At the DFT (PBEsol) level, BaZrO$_{3}$ (No. 140) (+1.5% shear deformation between [110] and [001]) (remark: without LO-TO splitting) shows a highest optical phonon frequency at Γ of 788 cm⁻¹. In the lab, unstrained BaZrO3 (cubic perovskite, Pm-3m) shows a highest zone-centre phonon of 516 cm⁻¹ (single crystal, infrared reflectivity with Kramers-Kronig analysis).

At the EAM (force field) level, TiFe$_{2}$Co$_{2}$Au (No. 44) (ε$_{biax}$ = +2% in the (001) plane, all other strains zero) shows a lowest optical phonon frequency at Γ (imaginary shown as negative) of 70.15 cm⁻¹.

At the MACE-MPA-0 (machine-learned potential) level, Si$_{3}$GeSn$_{2}$ (No. 156) ((0001) biaxial strain, ε = -2.25%) shows an atomic volume of 25 Å^3/atom.

At the DFT (PBEsol) level, CdIn$_{2}$SiO$_{6}$ (No. 146) shows a total (electronic + ionic) dielectric constant of 15.

According to hybrid DFT (HSE06), BaCa$_{2}$Br$_{6}$ (No. 162) (ε_[0001] = -1.2%, uniaxial) has a theoretical minimum vertical band gap of 5.872 eV, an elastic strain energy of 0.219 meV/atom and an axial stress under uniaxial loading (tensile positive) of -0.155 GPa.

According to DFT (PBEsol), orthorhombic perovskite MgTiO$_{3}$ (No. 62) has a lowest optical phonon frequency at Γ (imaginary shown as negative) of -128.5 cm⁻¹.

At the hybrid DFT (HSE06) level, Mn$_{3}$Si (No. 194) (in the unit cell of Mn$_{3}$Ge) shows a density of states N(E) averaged over approximately E$_{F}$ ± 0.2 eV of 0.509 states/eV per atom, a spin polarisation of the electronic states near the Fermi level of -57.19 % and a largest on-site spin moment of 4.250 μ_B. In experiments on unstrained Mn3Si (Heusler type, Fm-3m), the ordered moment is 2 μB (for Mn, Mn I site, approximate).

According to HISS, Sr$_{2}$SiO$_{4}$ (No. 139) has a theoretical VBM–CBM gap of 6.6 eV.

At the hybrid DFT (HSE06) level, B1 CaTe (ε$_{biax}$ = +4.5% in the (110) plane, all other strains zero) shows a theoretical minimum vertical band gap of 3.214 eV.

At the LAK level, BaCd2 (Fd-3m) shows a density of states N(E) averaged over approximately E$_{F}$ ± 0.2 eV of 0.943 states/eV per atom.

At the PET-MAD-S 1.6+D3(BJ) (machine-learned potential) level, PCl3 (P63) (at 1.5 GPa) shows a lowest optical phonon frequency at Γ (imaginary shown as negative) of 63.67 cm⁻¹.

According to BEEF-vdW, RuPt$_{3}$ (No. 65) has an atomic volume of 15 Å^3/atom.

At the DFT (LDA) level, Ga$_{3}$Sn (No. 221) shows an atomic volume of 20 Å^3/atom.

According to rMS-RPBEl, Sr$_{2}$ZrTiO$_{6}$ (No. 12) ((001) biaxial strain, ε = -1.6%) has a theoretical minimum vertical band gap of 2.948 eV.

According to DD-r2SCANH, BaO (F-43m) has a theoretical minimum vertical band gap of 5.991 eV. Experimentally, BaO (NaCl type, Fm-3m) has a smallest direct gap of 3.98 eV (single crystal, 2 K, direct gap at X point).

At the rev-vdW-DF2 level, CsSrIrH6 (F-43m) shows a lowest optical phonon frequency at Γ (imaginary shown as negative) of 65.70 cm⁻¹.

At the PBEsol+DMFT level, MnPd$_{2}$In (No. 225) shows a maximum PM-phase persistent d-shell moment of 4.014 μ_B and a largest equal-time local magnetic moment of any d shell of 4.091 μ_B.

According to DFT (PBEsol), CuInSiS$_{4}$ (No. 82) has a K$_{0}$ of 45 GPa.

At the DFT (LDA) level, MgLaAuP$_{2}$ (No. 156) shows a Debye temperature derived from elastic moduli of 306.0 K.

At the hybrid DFT (HSE06) level, LaIr (No. 12) shows a density of states N(E) averaged over approximately E$_{F}$ ± 0.4 eV of 0.612 states/eV per atom.

According to optB88-vdW, Au2TiSe3 (Imm2) has a theoretical VBM–CBM gap of 0.3 eV.

According to r2SCAN+D3(BJ), CdZn$_{4}$S$_{5}$ (No. 160) has an electron band mass of 0.19 m₀.

According to hybrid DFT (HSE06), La$_{2}$CuAl$_{3}$ (No. 156) has a theoretical VBM–CBM gap of 0.0 eV.

At the hybrid DFT (HSE06) level, La2Pd2PBiO2 (P4mm) (at 5 GPa) shows an atomic volume of 19 Å^3/atom.